Calculated properties

triclinic Sc16Sn4O19F18 in P1, no spin | HSE06+D3 | V/N: 12 Å³ per atom
Hf2CoGa8 in P4/mmm | r2SCAN meta-GGA | V/N: 16 Å³ per atom
orthorhombic ZnTaF7 in Imma | r2SCAN meta-GGA | V/N: 16 Å³ per atom
LaZrTa5W3 in P4/nmm, no spin | r2SCAN meta-GGA | V/N: 20 Å³ per atom
cubic PaHfTc2 in Fm-3m | r2SCAN+rVV10 | V/N: 19 Å³ per atom
trigonal Ba2Be4Al2O9 in P3 | r2SCAN meta-GGA | V/N: 11 Å³ per atom
Lu2Te3 in R-3 | r2SCAN meta-GGA | V/N: 34 Å³ per atom
Mg2Pd3Ga2Sn2 in P3m1 | DFT-LDA | V/N: 19 Å³ per atom
rhombohedral HfPt3 in R-3m | r2SCAN meta-GGA | V/N: 16 Å³ per atom [lab value: HfPt3 (P63/mmc): volume = 15.83 Å³/atom (diffraction)]
orthorhombic YCoSi2 in Cmcm | r2SCAN meta-GGA | V/N: 16 Å³ per atom
trigonal HgSnCl6 in P312 | r2SCAN+rVV10 | V/N: 25 Å³ per atom
cubic NpAu2Pb in Fm-3m | r2SCAN meta-GGA | V/N: 23 Å³ per atom
CuIn2Se3I in Cm | HSE06+D3 | V/N: 27 Å³ per atom
cubic Ba2YFeO6 in Fm-3m | r2SCAN+U | V/N: 14 Å³ per atom
tetragonal LaYNi4 in P4/nmm | r2SCAN meta-GGA | V/N: 18 Å³ per atom
tetragonal K2SrBr3Cl in P-4 | r2SCAN meta-GGA | V/N: 32 Å³ per atom
YF3 in P63/m | r2SCAN meta-GGA | V/N: 13 Å³ per atom [lab value: YF3 (Pnma): volume = 11.96 Å³/atom (diffraction)]
monoclinic SbO(PO4) in C2/c | DFT-LDA | V/N: 12 Å³ per atom [lab value: volume = 12.35 Å³/atom (diffraction)]
orthorhombic arsenic trioxide (As2O3) in Cmc21 | r2SCAN meta-GGA | V/N: 18 Å³ per atom [lab value: As2O3 (P21/c): volume = 15.41 Å³/atom (diffraction)]
tetragonal Ba2ScAgSi2 in P-4m2 | r2SCAN+rVV10 | V/N: 27 Å³ per atom
wurtzstannite Cu2HgGeS4 | r2SCAN meta-GGA | V/N: 20 Å³ per atom [lab value: Cu2HgGeS4 (I-42m): volume = 19.84 Å³/atom (diffraction)]
KB4CN3 in Cmcm | r2SCAN meta-GGA | V/N: 14 Å³ per atom
tetragonal YRe4Al8 in I4/mmm | r2SCAN meta-GGA | V/N: 16 Å³ per atom
hexagonal ScOsGe in P-62m | r2SCAN meta-GGA | V/N: 16 Å³ per atom